Calculated properties

| formula | space group | functional | remark | volume [Å³ per atom] | observed |
|---|---|---|---|---|---|
| TlSe-type InKS2 | - | r²SCAN+SOC | - | 25.6 | InKS2 (C2/c): volume = 27.91 Å³/atom (diffraction) |
| Cd4SSe3 | P-43m, no. 215 | PBEsol+D3 | - | 26.7 | - |
| AlKSTe | I212121, no. 24 | PET-OMAD-S (machine-learned potential) | - | 30.1 | - |
| Cs2CuMnI3Cl3 | Fmm2 | DFT (PBEsol) | - | 31.7 | - |
| InAlGaP3 | Cm | r2SCAN meta-GGA | - | 22.3 | - |
| AlCu4 | P-3m1, no. 164 | EAM (force field) | - | 12.0 | - |
| Pd10TiZr5 | I4mm, no. 107 | DFT (PBEsol) | - | 16.8 | - |
| InAl2Sb3 | C2 | DFT (PBEsol) | - | 30.9 | - |
| BPSi2 | I-42d, no. 122 | M06-SX | - | 14.9 | - |
| strontium dioxide (SrO2) | C2/c, no. 15 | SevenNet-0 (machine-learned potential) | - | 15.4 | SrO2 (I4/mmm): volume = 13.76 Å³/atom (diffraction) |
| AsBi2K8Rb4Sb | Imm2, no. 44 | DFT (PBEsol) | - | 44.1 | - |
| germanium (Ge) | - | r2SCAN meta-GGA | - | 22.9 | volume = 22.63 Å³/atom (298 K, diffraction) |
| Ag3CrS4 | Fmm2, no. 42 | SevenNet-0 (machine-learned potential) | - | 22.5 | - |
| Ag2Al2PtRhTi2 | P-4m2, no. 115 | DFT (PBEsol) | - | 15.2 | - |
| rutile-type silicon(IV) oxide | - | DFT (PBEsol) | - | 8.0 | volume = 7.75 Å³/atom (diffraction) |
| zinc-blende boron monophosphide | - | GFN1-xTB (tight binding) | - | 12.0 | volume = 11.68 Å³/atom (diffraction) |
| BiNi2S | Pmma, no. 51 | r²SCAN+rVV10 | - | 17.6 | - |
| AsIn2K2P | P-1, no. 2 | DFT (PBEsol) | doubtful: it relaxed to a cell whose proportions differ from the given one's by over 8% | 29.4 | - |
| Al2BaGa3Zn2 | Cm, no. 8 | r2SCAN meta-GGA | - | 20.0 | - |
| Mg2HfZrSb4 | P2/m | r2SCAN meta-GGA | - | 25.6 | - |
| Ba2ZrS2Te2 | I4/mmm | r2SCAN meta-GGA | - | 31.9 | - |
| N5Nb2Zr3 | C2/m, no. 12 | r2SCAN meta-GGA | - | 11.6 | - |
| full-Heusler caesium potassium antimonide | - | MACE-MPA-0 (machine-learned potential) | - | 39.9 | - |
| Ni2Rh7 | P-31m, no. 162 | r2SCAN meta-GGA | - | 13.2 | - |
| Y6Cu4AgAu | I4/mmm | WC | - | 20.7 | - |
| Bi2MgO6 | P42/mnm, no. 136 | r2SCAN meta-GGA | - | 12.7 | - |
| Co2Cu9Sb | P-3m1, no. 164 | DFT (PBEsol) | not the ground state | 12.1 | - |
| Co4NiPd3 | P-6m2, no. 187 | EAM (force field) | - | 12.7 | - |
| Tl4CdHgSe4 | P2/m | DFT (PBEsol) | - | 28.8 | - |
| CoCu8 | Immm, no. 71 | DFT (PBEsol) | - | 11.2 | - |
| GeNi3Pt2Si3 | Amm2, no. 38 | PET-OMat-S (machine-learned potential) | - | 13.3 | - |
| scandium orthoniobate (ScNbO4) | C2/m, no. 12 | HSE06 hybrid DFT | - | 13.6 | - |